{"formula": "HfWN₂", "sg": "P6̄m2", "xc": "DFT (LDA)", "density of states N(E) averaged over approximately EF ± 0.2 eV [states/eV per atom]": 0.367, "Fermi-surface average of vF [10⁵ m/s]": 2.872}
{"formula": "SiGe", "sg": "Cm", "case": "uniaxial strain ∥ [010]: -2.4%", "xc": "DFT (LDA)", "calculated band-gap energy [eV]": 0.20, "lab value": "Si0.5Ge0.5 (alloy, amorphous): optical gap = 1.45 eV (film, hydrogenated a-Si,Ge:H, about 50 at.% Ge, glow discharge, Tauc plot)"}
{"formula": "NaBaTiBiO₆", "sg": "F4̄3m", "case": "at 6 GPa", "xc": "r2SCAN+D3(BJ)-ATM", "average volume per atom [A^3/atom]": 12.7}
{"formula": "zinc-blende ZnS", "sg": "F-43m", "xc": "PBEsol+U", "remark": "without LO-TO splitting", "highest phonon wavenumber at q = 0 (without LO–TO splitting) [cm-1]": 282, "lab value": "highest zone-centre phonon = 276.9 cm⁻¹ (inelastic neutron scattering at room temperature)"}
{"formula": "ZnReS₄", "sg": "P2/m", "xc": "DFT-PBE", "average volume per atom [A^3/atom]": 17.6}
{"formula": "ScYAl₂O₆", "sg": "P3̄m1", "case": "biaxially strained by +1.6% in the (112̄0) plane", "xc": "SevenNet-l3i5 (machine-learned potential)", "average volume per atom [A^3/atom]": 11.5}
{"formula": "GeZr₂O₆", "sg": "C2", "case": "uniaxial strain ∥ [001]: +1%", "xc": "HSE06@PBE", "calculated band-gap energy [eV]": 6.17}
{"formula": "KBeSb", "sg": "P6₃/mmc", "xc": "DFT-PBEsol", "average volume per atom [A^3/atom]": 27.1}
{"formula": "LiYZn₄Ge₄", "sg": "P4mm", "xc": "DFT-PBE", "calculated band-gap energy [eV]": 0.00}
{"formula": "potassium antimonide (K₃Sb)", "sg": "P6₃/mmc", "xc": "vdW-DF-cx", "average volume per atom [A^3/atom]": 42.3, "lab value": "volume = 42.02 Å³/atom (diffraction)"}
{"formula": "CsCl-type NiIn", "xc": "SevenNet-0 (machine-learned potential)", "average volume per atom [A^3/atom]": 15.6}
{"formula": "Ge3Sn", "sg": "P-4m2", "case": "+2.4% uniaxial strain along [110], other dimensions held", "xc": "TPSS", "density of states N(E) averaged over approximately EF ± 0.2 eV [states/eV per atom]": 0.068, "strain-induced change in total energy [meV/atom]": 4.062, "stress along the uniaxial loading direction (positive for tension) [GPa]": 1.993}
{"formula": "SbTaCl₈", "sg": "Cmmm", "case": "at 2 GPa", "xc": "HSE06@PBE", "calculated band-gap energy [eV]": 1.91}
{"formula": "Co₂₂TlC₆", "sg": "Fm3̄m", "xc": "DFT-PBE", "average volume per atom [A^3/atom]": 9.8}
{"formula": "CsVBr₃", "sg": "P6₃/mmc", "xc": "DFT-PBEsol", "remark": "not the ground state", "lowest ω_opt(Γ) (< 0 if imaginary) [cm-1]": 31.18}
{"formula": "Pb2HfTiO6", "sg": "P4/mmm", "xc": "SevenNet-0+D3(BJ) (machine-learned potential)", "remark": "without LO-TO splitting", "highest phonon wavenumber at q = 0 (without LO–TO splitting) [cm-1]": 738}